Simulation summary

[rev-vdW-DF2] SSe5Sn3 (Cm): theoretical min. direct gap = 0.503 eV; vs measured: SSe5Sn3 (alloy, P-3m1): optical gap 1.41 eV (300 K, piezoreflectance)
[PBEsol+SOC] CdNi5 (P-62m): density of electronic states g(E) within roughly 0.2 eV on either side of the Fermi level = 1.505 states/eV per atom, maximum atom-resolved spin moment = 0.507 μB, highest atom-resolved orbital moment mL in absolute value = 0.048 μB
[PBEsol] Fe2P-type GePt2: bulk modulus B = 205 GPa
[SevenNet-l3i5 (machine-learned potential)] Co5Nb4V (P4/mmm): V/N = 13.9 Å³/atom
[r²SCAN] MgCu2WN4 (I-42m), +3% uniaxial strain along [100]: c-axis lattice parameter = 8.782 angstrom, density ρ = 6.746 g/cm^3, mean nearest-neighbour distance = 1.934 angstrom, min. N–1NN distance = 1.881 angstrom, maximum distance from N to its first-shell neighbors = 2.076 angstrom, mean strain normal to the load axis = -1.249 %
[LDA] CoRhTiTl (F-43m): theoretical band gap = 0.00 eV
[PET-OMat-S (machine-learned potential)] HfPd3Si4 (Pm): bulk modulus B = 126 GPa
[PBEsol] ordered Cs0.5Rb0.5InBr2 (C2), ordering with C2 symmetry, 67% of pairs unlike: ΔE relative to the C2 ordered structure (100% unlike pairs) = -2.535 meV atom⁻¹
[r²SCAN] CoFe4Mn2Ni5 (Pmm2), +1% [010] uniaxial strain: net magnetization = 1.89 μ_B/atom
[r²SCAN] FeRuSiZr (F-43m): hole effective mass (harmonic mean over directions) = 0.279 m0, G_Hill = 111.7 GPa, isotropic Young's modulus in the Voigt–Reuss–Hill (VRH) scheme = 287.4 GPa, C11 = 403.5 GPa, C12 = 135.4 GPa
[PBEsol] zirconium triselenide, two-dimensional structure: electron affinity (EA) = 5.01 eV
[HSE06+D3(BJ)] C8H6N2S6 (P2_1/c), under 1.5 GPa: theoretical band gap = 0.92 eV
[PBEsol+D3] Cs2HgSe2 (C2/m): theoretical min. direct gap = 1.670 eV; vs measured: Cs2HgSe2 (Pbam): optical gap 3.0 eV (at an unstated temperature, by diffuse reflectance, on a powder)
[PBEsol] Hf6RhIn2 (P-62m): ΔEf = -0.33 eV/atom
[r²SCAN] ordered Mg0.5Zn0.5Ti2Ag (R-3m): V/N = 17.3 Å³/atom
[HISS] Pt2S6V (R-3), antiferromagnetic order between adjacent (10-11) planes (remark: doubtful: it includes the strain energy of another functional's geometry): energy relative to the ferromagnetically initialized configuration = -86.74 meV per V atom